Task: estimate the revPBE+D3 result for Ni3V2O8 [Cmce] (remark: D3 may have made this false).
Answer: isotropic shear modulus 63.4 GPa, isotropic Young's modulus 166 GPa, isotropic Poisson's ratio 0.306, elastic constant C11 222 GPa, elastic constant C12 101 GPa and elastic constant C13 98.9 GPa

Task: estimate the r2SCAN result for Os₄CeP₁₂ [Im-3].
Answer: isotropic shear modulus 133 GPa, isotropic Young's modulus 323 GPa, isotropic Poisson's ratio 0.216, elastic constant C11 371 GPa, elastic constant C12 98.0 GPa and elastic constant C13 98.0 GPa

Q: What does r²SCAN+D3 give for Ti3AlC2 [P63/mmc]?
A: The isotropic shear modulus is 144 GPa, the isotropic Young's modulus is 338 GPa, the isotropic Poisson's ratio is 0.177, the elastic constant C11 is 391 GPa, the elastic constant C12 is 82.2 GPa and the elastic constant C13 is 74.9 GPa.
In the lab, it shows a shear modulus of 124 GPa (295 K, pulse-echo ultrasound), a Young's modulus of 297.5 GPa (295 K, pulse-echo ultrasound) and a Poisson's ratio of 0.2 (295 K, pulse-echo ultrasound).

Task: estimate the r²SCAN0 result for bismuth zinc oxyborate (Bi₂ZnB₂O₇) [Pba2].
Answer: isotropic shear modulus 52.7 GPa, isotropic Young's modulus 136 GPa, isotropic Poisson's ratio 0.286, elastic constant C11 180 GPa, elastic constant C12 64.6 GPa and elastic constant C13 74.9 GPa

Task: estimate the PBEsol result for fluorite-type strontium fluoride.
Answer: isotropic shear modulus 34.6 GPa, isotropic Young's modulus 89.7 GPa, isotropic Poisson's ratio 0.295, elastic constant C11 126 GPa, elastic constant C12 46.5 GPa and elastic constant C13 46.5 GPa
Experimentally, SrF2 (Fm-3m) has a shear modulus of 34.6 GPa (300 K, Hill average of single-crystal elastic constants), a Young's modulus of 85 GPa (single crystal), a Poisson's ratio of 0.29, a C11 of 123.5 GPa (fluorite, single crystal, 300 K, ultrasonic) and a C12 of 43.05 GPa (fluorite, single crystal, 300 K, ultrasonic).

Q: What does r²SCAN+D4 give for c-hafnium(IV) nitride?
A: The isotropic shear modulus is 123 GPa, the isotropic Young's modulus is 311 GPa, the isotropic Poisson's ratio is 0.267, the elastic constant C11 is 416 GPa, the elastic constant C12 is 127 GPa and the elastic constant C13 is 127 GPa.

Q: What does vdW-DF-cx give for rutile manganese difluoride?
A: The isotropic shear modulus is 27.0 GPa, the isotropic Young's modulus is 73.6 GPa, the isotropic Poisson's ratio is 0.362, the elastic constant C11 is 100 GPa, the elastic constant C12 is 80.6 GPa and the elastic constant C13 is 73.1 GPa.
In experiments on it, the shear modulus is 30.84 GPa (rutile, 298 K, Hill average from single-crystal elastic constants, resonance), the Poisson's ratio is 0.349 (rutile, 293 K, Hill average of single-crystal constants, pulse ultrasonic), the C11 is 101.9 GPa (295 K, average of earlier room-temperature measurements), the C12 is 79.7 GPa (295 K, average of earlier room-temperature measurements) and the C13 is 70.9 GPa (rutile, single crystal, ultrasonic light diffraction).

Q: What does OFR2 give for C14 Laves phase Cr₂Ti?
A: The isotropic shear modulus is 78.1 GPa, the isotropic Young's modulus is 209 GPa, the isotropic Poisson's ratio is 0.338, the elastic constant C11 is 342 GPa, the elastic constant C12 is 152 GPa and the elastic constant C13 is 159 GPa.

Q: What does rVV10 give for cubic Laves phase lanthanum dialuminide [Fd-3m]?
A: The isotropic shear modulus is 47.1 GPa, the isotropic Young's modulus is 115 GPa, the isotropic Poisson's ratio is 0.221, the elastic constant C11 is 141 GPa, the elastic constant C12 is 32.2 GPa and the elastic constant C13 is 32.2 GPa.
In experiments on it, the C11 is 144 GPa.

Q: What does BEEF-vdW give for zinc-blende ZnTe?
A: The isotropic shear modulus is 21.0 GPa, the isotropic Young's modulus is 53.4 GPa, the isotropic Poisson's ratio is 0.275, the elastic constant C11 is 57.9 GPa, the elastic constant C12 is 30.3 GPa and the elastic constant C13 is 30.3 GPa.
As measured, it has a shear modulus of 23.5 GPa, a Young's modulus of 61.1 GPa, a Poisson's ratio of 0.3 (isotropic average of measured elastic constants), a C11 of 71.1 GPa (B3, single crystal, 295 K) and a C12 of 40.7 GPa (cubic).

Task: estimate the revPBE result for α-CsCl [Pm-3m].
Answer: isotropic shear modulus 4.38 GPa, isotropic Young's modulus 11.5 GPa, isotropic Poisson's ratio 0.313, elastic constant C11 27.1 GPa, elastic constant C12 1.8 GPa and elastic constant C13 1.8 GPa
In the lab, it shows a shear modulus of 10 GPa, a Young's modulus of 25 GPa (cubic, polycrystal, 293 K), a Poisson's ratio of 0.265 (CsCl type, 286 K, Hill average from single-crystal constants, ultrasonic pulse), a C11 of 36.4 GPa (cesium chloride) and a C12 of 9.2 GPa (cesium chloride).

Task: estimate the HSEsol result for NaTl-type InLi.
Answer: isotropic shear modulus 23.1 GPa, isotropic Young's modulus 58.8 GPa, isotropic Poisson's ratio 0.271, elastic constant C11 55.1 GPa, elastic constant C12 36.7 GPa and elastic constant C13 36.7 GPa
Experiment gives InLi (Fd-3m) a C11 of 55.89 GPa (single crystal, 293 K, ultrasonic) and a C12 of 41.69 GPa (single crystal, 293 K, ultrasonic).

Q: What does revTPSS give for wolframite indium tantalate?
A: The isotropic shear modulus is 69.5 GPa, the isotropic Young's modulus is 184 GPa, the isotropic Poisson's ratio is 0.326, the elastic constant C11 is 254 GPa, the elastic constant C12 is 149 GPa and the elastic constant C13 is 147 GPa.

Q: What does HSE06 give for L12 Ni₃Fe [Pm-3m]?
A: The isotropic shear modulus is 97.7 GPa, the isotropic Young's modulus is 248 GPa, the isotropic Poisson's ratio is 0.270, the elastic constant C11 is 254 GPa, the elastic constant C12 is 143 GPa and the elastic constant C13 is 143 GPa.
In experiments on it, the C11 is 246 GPa (298 K) and the C12 is 148 GPa (298 K).

Task: estimate the r²SCAN+U+rVV10 result for cubic perovskite thallium manganese chloride [Pm-3m].
Answer: isotropic shear modulus 20.4 GPa, isotropic Young's modulus 52.7 GPa, isotropic Poisson's ratio 0.288, elastic constant C11 74.3 GPa, elastic constant C12 25.0 GPa and elastic constant C13 25.0 GPa

Task: estimate the vdW-DF-cx result for zinc-blende boron nitride.
Answer: isotropic shear modulus 381 GPa, isotropic Young's modulus 855 GPa, isotropic Poisson's ratio 0.121, elastic constant C11 776 GPa, elastic constant C12 175 GPa and elastic constant C13 175 GPa
As measured, BN (F-43m) has a shear modulus of 405 GPa (cubic (c-BN)), a Young's modulus of 850 GPa (cubic, polycrystal, bulk, 100 nm indent depth, nanoindentation), a Poisson's ratio of 0.15 (cubic), a C11 of 820 GPa (cubic (c-BN)) and a C12 of 190 GPa (cubic (c-BN)).

Task: estimate the r²SCAN0 result for CuSiO₃·H₂O dioptase.
Answer: isotropic shear modulus 47.5 GPa, isotropic Young's modulus 124 GPa, isotropic Poisson's ratio 0.303, elastic constant C11 169 GPa, elastic constant C12 77.8 GPa and elastic constant C13 65.7 GPa

Task: estimate the RPBE result for Ti3SiC2 [P63/mmc].
Answer: isotropic shear modulus 134 GPa, isotropic Young's modulus 320 GPa, isotropic Poisson's ratio 0.196, elastic constant C11 348 GPa, elastic constant C12 84.8 GPa and elastic constant C13 93.8 GPa
In the lab, it shows a shear modulus of 143.8 GPa (polycrystal, 298 K, resonant ultrasound spectroscopy), a Young's modulus of 310 GPa (ceramic) and a Poisson's ratio of 0.2 (298 K).

Q: What does RPBE give for C15 Mo₂Zr [Fd-3m]?
A: The isotropic shear modulus is 57.2 GPa, the isotropic Young's modulus is 155 GPa, the isotropic Poisson's ratio is 0.357, the elastic constant C11 is 246 GPa, the elastic constant C12 is 148 GPa and the elastic constant C13 is 148 GPa.
Measurements on it find a shear modulus of 66.1 GPa (longitudinal and transverse sound velocities).

Task: estimate the r²SCAN+rVV10 result for FeSiO3 [Pbca].
Answer: isotropic shear modulus 54.4 GPa, isotropic Young's modulus 138 GPa, isotropic Poisson's ratio 0.273, elastic constant C11 167 GPa, elastic constant C12 74.6 GPa and elastic constant C13 45.1 GPa
Experiment gives it a shear modulus of 52 GPa (ferrosilite, 298 K, Voigt-Reuss-Hill average) and a Poisson's ratio of 0.28 (295 K, Voigt-Reuss-Hill average of measured elastic constants).

Task: estimate the revPBE+D3 result for clinopyroxene CrLiGe₂O₆ [P2₁/c].
Answer: isotropic shear modulus 57.5 GPa, isotropic Young's modulus 146 GPa, isotropic Poisson's ratio 0.269, elastic constant C11 192 GPa, elastic constant C12 80.6 GPa and elastic constant C13 68.8 GPa

Task: estimate the r²SCAN+D4 result for hcp holmium.
Answer: isotropic shear modulus 30.9 GPa, isotropic Young's modulus 74.9 GPa, isotropic Poisson's ratio 0.213, elastic constant C11 88.0 GPa, elastic constant C12 30.0 GPa and elastic constant C13 17.0 GPa
Experimentally, it has a shear modulus of 26.7 GPa (hcp), a Young's modulus of 64.8 GPa (CRC handbook value), a Poisson's ratio of 0.237 (hcp), a C11 of 76.5 GPa (hexagonal, single crystal, 298 K), a C12 of 25.6 GPa (single crystal) and a C13 of 21 GPa (hexagonal, single crystal, 298 K).

Task: estimate the LDA result for cubic gallium antimonide.
Answer: isotropic shear modulus 33.4 GPa, isotropic Young's modulus 83.4 GPa, isotropic Poisson's ratio 0.250, elastic constant C11 86.6 GPa, elastic constant C12 40.1 GPa and elastic constant C13 40.1 GPa
When GaSb (F-43m) is measured, the shear modulus is 34.2 GPa (isotropic average of measured elastic constants), the Young's modulus is 76 GPa (sphalerite), the Poisson's ratio is 0.31 (zincblende), the C11 is 88.5 GPa (ZnS type, single crystal, adiabatic) and the C12 is 40.4 GPa (cubic, 298 K).

Q: What does BLYP give for W₅B₂₁ [P6₃/m]?
A: The isotropic shear modulus is 224 GPa, the isotropic Young's modulus is 523 GPa and the isotropic Poisson's ratio is 0.167.